Compound	Space group	Case	Theory	Remark	Calculated least direct gap [eV]	experiment
monoclinic GaCl3	C2/m	-	r2SCANh	-	5.68	-
LiEuPSe4	Ama2	on the r2SCAN+rVV10 structure	r2SCANh	-	0.79	band gap = 2.0 eV
monoclinic ZrLi2O3	C2/c	-	BEEF-vdW	-	3.98	smallest direct gap = 5.5 eV (powder, UV-vis diffuse reflectance)
CsPbI2Br	Pnma	on the r2SCAN+rVV10 structure	an optimally tuned hybrid with spin-orbit coupling	-	2.03	-
monoclinic Mo2FeBi3O12	-	-	B3LYP	-	3.84	-
Ca2AlTaO6	P21/c	-	GGA-PBE	-	4.35	-
orthorhombic KH3Se2O6	Pbcn	-	B3LYP	-	6.67	optical gap = 4.9 eV (single crystal, 298 K, approximate value, optical absorption edge)
beryllonite (NaBePO4)	P21/c	-	B3LYP	-	7.76	-
monoclinic LuCd4O10B3	Cm	r2SCAN-optimized structure	G0W0 from r2SCAN	-	4.46	-
orthorhombic Dy2Ba3P4S16	Pbcn	-	PBE+D3	4f levels left out	2.29	-
tetragonal Ti2Sm2O5S2	I4/mmm	r2SCAN-optimized structure	mTASK	4f levels left out	1.69	band gap = 2.0 eV (approximate value)
double perovskite WNiBa2O6	-	-	B3LYP	-	4.95	band gap = 3.2 eV (powder, UV-visible diffuse reflectance)
beta-SrCN2	R-3m	r2SCAN-optimized structure	r2SCANh	-	5.19	-
CuInTe2	I-42d	on the r2SCAN+rVV10 structure	r2SCANh	-	1.01	band gap = 0.96 eV (approximate)
PbCrO4	P21/c	-	r2SCAN+D4	-	2.17	band gap = 2.3 eV
zinc blende CuBr	-	-	r2SCANh	-	1.79	band gap = 3.0 eV
chalcopyrite GaLiTe2	I-42d	-	HSE06 hybrid DFT	-	2.55	band gap = 2.41 eV (chalcopyrite, single crystal, 298 K)
monoclinic AuRbI3	C2/m	based on the r²SCAN-rVV10 crystal structure	HSE06 hybrid DFT	-	0.94	-
monoclinic CoP2	P21/c	-	optB88-vdW	-	0.46	band gap = 0.34 eV (powder, temperature dependence of resistivity)
alpha-MoO3	Pnma	-	RPBE	it relaxed far from the starting structure	3.07	MoO3 (orthorhombic alpha-MoO3, Pnma): smallest direct gap = 3.2 eV (nanostructure, diffuse reflectance spectroscopy)
fluorite CeO2	-	-	r2SCAN0	-	4.83	smallest direct gap = 3.27 eV (cubic fluorite, powder, UV-vis absorption)
chalcopyrite LiInTe2	I-42d	-	BLYP	-	1.16	band gap = 1.5 eV (tetragonal, direct)
monoclinic Pb2Nb2O15Se4	C2/c	-	rVV10	-	2.64	-
calcite-type VBO3	R-3c	-	r2SCAN0	-	4.30	-